DFT results

Crystal & Space group & Case & Functional & Remark & Result & lab value \\
\hline
GaAlN2 & R-3m, rhombohedral & uniaxial [11-20] strain of +0.8% & r2SCAN & - & cell volume per atom 9 Å³/atom & - \\
Ta2Nb & I4/mmm, tetragonal & - & PET-OMAD-S (machine-learned potential) & - & cell volume per atom 18 Å³/atom & - \\
BaIn2Te4 & P4/nbm, tetragonal & - & PET-OMAD-S (machine-learned potential) & without LO-TO splitting & highest-frequency Γ mode without LO–TO splitting 189 cm⁻¹ & - \\
Bi2S3 & R-3c & - & rev-vdW-DF2 & - & cell volume per atom 29 Å³/atom & Bi2S3 (Pnma): volume = 24.91 Å³/atom (diffraction) \\